{"formula": "Na₂CaSnCl₆", "sg": "R3", "xc": "B3LYP+SOC", "calculated energy band gap [eV]": 5.0}
{"formula": "Ba₁₀SrLa", "sg": "I4/mmm", "xc": "r2SCAN", "lowest Γ-point phonon frequency excluding acoustic modes (imaginary reported as negative) [cm-1]": 34.53}
{"formula": "VGaF3", "sg": "Pm-3m", "xc": "SevenNet-0 (machine-learned potential)", "V/N [Å3/atom]": 15}
{"formula": "TaW₃N₄", "sg": "Amm2", "xc": "r2SCAN", "V/N [Å3/atom]": 10}
{"formula": "BaHfN₂", "sg": "I-42d", "xc": "HSE06", "calculated minimum vertical band gap [eV]": 3.100, "lab value": "BaHfN2 (P4/nmm): smallest direct gap 2.18 eV (298 K, diffuse reflectance)"}
{"formula": "In₂GaAlP₄", "sg": "Cm", "case": "under biaxial strain of -1.2% in the (100) plane", "xc": "PBEsol", "remark": "without LO-TO splitting", "highest optical phonon frequency at Γ [cm-1]": 425}
{"formula": "Li2Sc2STe3", "sg": "C2", "xc": "r2SCAN", "average nearest-neighbor distance at the 4-coordinate Sc site [Å]": 2.705}
{"formula": "Sn3Pb3Si2", "sg": "P3m1", "case": "-0.5% biaxial strain in the (0001) plane", "xc": "SCAN", "near-Fermi-level density of states (DOS, window half-width ≈ 0.2 eV) [states/eV per atom]": 0.215}